Calculated properties

| compound | symmetry | case | theory | remark | result | experiment |
|---|---|---|---|---|---|---|
| tetragonal BaCr₂As₂ | I4/mmm, No. 139 | - | r2SCAN | - | density of states within about 0.2 eV of the Fermi energy 0.628 states/eV per atom; largest local magnetic moment (spin contribution) 2.950 μ_B | ordered moment 1.88 μB (for Cr, at 2 K, by neutron diffraction, on a powder) |
| rhombohedral BaAg₂Pb | R3̄m, No. 166 | -3% strain along the [0001] axis, no transverse cell relaxation | PBEsol | - | density of states within about 0.2 eV of the Fermi energy 0.305 states/eV per atom; Fermi velocity averaged over the Fermi surface 6.808 10⁵ m/s; uniaxial normal stress (compression negative) -1.330 GPa | - |
| trigonal AuBiSe₂ | P3m1, No. 156 | - | revPBE+D3(BJ) | - | density of states within about 0.2 eV of the Fermi energy 0.317 states/eV per atom; Fermi velocity averaged over the Fermi surface 3.898 10⁵ m/s | - |
| monoclinic Si₄C | Cm, No. 8 | +1% biaxial (0001) strain at constant perpendicular cell length | r2SCAN | - | density of states within about 0.2 eV of the Fermi energy 0.080 states/eV per atom | - |
| tetragonal Sr₂RuSnO₆ | I4/m, No. 87 | ε_[001] = +0.8%, uniaxial | PBE | - | density of states within about 0.2 eV of the Fermi energy 0.455 states/eV per atom; spin polarisation of the electronic states near the Fermi level -99.60 %; largest local magnetic moment (spin contribution) 1.411 μ_B; E_strained − E_unstrained 0.686 meV per atom; uniaxial normal stress (compression negative) 1.587 GPa | - |
| TiRuNiIr | P4mm | - | LAK | - | density of states within about 0.2 eV of the Fermi energy 0.862 states/eV per atom; Fermi velocity averaged over the Fermi surface 2.418 10⁵ m/s | - |
| hexagonal ZnSe (zinc selenide) | P6₃/mmc, No. 194 | - | AM05 | doubtful | density of states within about 0.2 eV of the Fermi energy 0.054 states/eV per atom | - |
| Cu (copper) | - | - | LDA | - | density of states within about 0.2 eV of the Fermi energy 0.289 states/eV per atom; Fermi velocity averaged over the Fermi surface 11.09 10⁵ m/s; relative energy vs. the I4/mmm polymorph -41.87 meV per atom | - |
| cubic MnAu | Pm3̄m, No. 221 | - | PBEsol | not the ground state | density of states within about 0.2 eV of the Fermi energy 0.630 states/eV per atom; Fermi velocity averaged over the Fermi surface 6.031 10⁵ m/s; spin polarisation of the electronic states near the Fermi level -50.65 %; largest local magnetic moment (spin contribution) 3.807 μ_B | MnAu (distorted CsCl type, P4/mmm): ordered moment 3.5 μB (for Mn) |
| hexagonal Ti₃Co₃GeSi₂ | P6̄2m, No. 189 | - | r2SCAN | - | density of states within about 0.2 eV of the Fermi energy 0.685 states/eV per atom | - |
| hexagonal Pd₂Pt₂GeSi | P6̄m2, No. 187 | lattice parameters set to Pd₂Ni₂GeSi values | PBE | - | density of states within about 0.2 eV of the Fermi energy 0.478 states/eV per atom | - |
| WReO₆ | - | nanosheet | r²SCAN+rVV10 | doubtful | density of states within about 0.2 eV of the Fermi energy 0.194 states/eV per atom | - |